DFT results

Crystal	Symmetry	System	Theory	Remark	Result	expt.
NaSbSe2	R-3m	in the NaGdSe2 lattice	mBEEF	-	calculated lowest direct bandgap 1.154 eV	unstrained NaSbSe2 (Fm-3m): band gap 1.3 eV (298 K, approximate)
RbKAuSb	P2_1/m	-	HSE06	-	calculated lowest direct bandgap 1.495 eV	-
GeSi2	I-4m2	ε_biax = -1% in the (001) plane	rMGGAC	-	calculated lowest direct bandgap 1.194 eV	-
In2GaP3	I-4m2	-	evGW@r2SCAN	-	calculated lowest direct bandgap 1.779 eV	-
K2PdSe2	Cmc2_1	in the K2PdS2 lattice	HSE06	-	calculated lowest direct bandgap 2.443 eV	-
RbLiSnCl6	P312	ε_biax = -1.6% in the (0001) plane	HSE06	-	calculated lowest direct bandgap 4.526 eV; ΔE vs. the undeformed cell 1.432 meV atom⁻¹; half-trace of the in-plane stress tensor (compression negative) -0.475 GPa	-
InAlP2	P3m1	-	MS2	-	calculated lowest direct bandgap 2.053 eV	In0.5Al0.5P (zincblende random alloy, F-43m): smallest direct gap 2.6 eV (film, low-temperature optical absorption)
RbLiO	F-43m	-	LDA	-	calculated lowest direct bandgap 2.546 eV	-
GaAl6BN8	P-4m2	ε_biax = -1% in the (001) plane	M06-HF	-	calculated lowest direct bandgap 10.02 eV	-
AsF3 (arsenic trifluoride)	Pna2_1	1.5 GPa	HSE06+D3(BJ)	-	calculated lowest direct bandgap 6.752 eV	-
GaNbO4 (gallium niobate)	I-4m2	in the AlNbO4 lattice	HSE06	-	calculated lowest direct bandgap 3.697 eV	-
Zn3S2Se	Imm2	-	r²SCAN	-	calculated lowest direct bandgap 2.313 eV	-
c-boron phosphide	-	+2% uniaxial deformation along [110]	GLLB-SC	-	calculated lowest direct bandgap 3.764 eV	BP (F-43m): smallest direct gap 4.25 eV (film, photo- and electroreflectance)
NbVO5	Pmn21	+2.4% biaxial strain in the (001) plane, other dimensions held	r²SCAN	-	calculated lowest direct bandgap 2.356 eV	-
Ga2SeTe2	Cc	-1.5% biaxial strain in the (010) plane	evGW0@r2SCAN	-	calculated lowest direct bandgap 2.177 eV	unstrained Ga2SeTe2 (defect zincblende, vacancies without long-range order, F-43m): band gap 1.27 eV (optical transmission and reflectance)
Pb3Sn2S2Se3	R3m	ε_biax = -0.5% in the (11-20) plane	r²SCAN	doubtful: the gap is so narrow that the bands may be crossed or inverted	calculated lowest direct bandgap 0.197 eV	-